| formula | symmetry | functional | result | experiment |
|---|---|---|---|---|
| Hg4B4O8·H2O | C2 | r²SCAN | calculated E_gap 3.61 eV | - |
| γ-copper(I) iodide | F-43m | r2SCAN+rVV10 | atomic volume 26.7 Å3/atom | volume 27.74 Å³/atom (diffraction) |
| indium monotelluride | P63/mmc | r²SCAN | conduction-band density of states effective mass 0.61 m0; effective electron mass mn* in the direction of lowest mass 0.22 m0; effective electron mass mn* in the direction of largest mass 0.31 m0; CB to CB+1 separation ΔE at the CBM k-point 0.70 eV; valence-band DOS effective mass 0.49 m0; effective hole mass mh* along the direction of smallest mass 0.10 m0 | InTe (tetragonal, I4/mcm): electron mass 0.09 m_e, hole mass 0.26 m_e |
| CaY5As4 | R-3m | r²SCAN | atomic volume 28.5 Å3/atom | - |
| TiO(SeO4) | P212121 | r2SCAN+rVV10 | calculated E_gap 3.36 eV | - |
| niobium oxytribromide | C2 | r2SCAN+rVV10 | formation energy -1.57 eV atom⁻¹ | NbOBr3 (phase not stated): formation enthalpy -179.3 kcal/mol (298 K) |
| YHfTaO6 | C2/c | r²SCAN | electron band mass 1.75 m0 | - |
| LiAuSe | Fddd | r2SCAN, of the electrons alone, at long wavelengths | refractive index anisotropy (Δn) 0.052; index of refraction 2.562 | - |
| SrOs2Ge2 | I4/mmm | r²SCAN | D_calc 10.65 g cm⁻³; decomposition energy ΔEd (compound minus competing phases) 82 meV/atom; cohesive energy 5.42 eV atom⁻¹; electronic density of states at the Fermi level N(EF) 0.52 per eV per atom | - |
| PtHg4 | Im-3m | r²SCAN | net magnetic moment μ 0.00 μB/atom | - |
| Ba2La2Bi3 | R-3m | r2SCAN+rVV10 | atomic volume 45.8 Å3/atom | - |
| Sc2CoCu | P4/mmm | r2SCAN+rVV10 | atomic volume 16.1 Å3/atom | - |